vdW-DF3-opt1 gives R-Nb$_2$O$_5$ in No. 12 (+1.2% uniaxial strain parallel to [001]) an atomic volume of 14.1 Å³ per atom. Experiment gives unstrained Nb2O5 (C2/m) a volume of 14.64 Å³/atom (diffraction).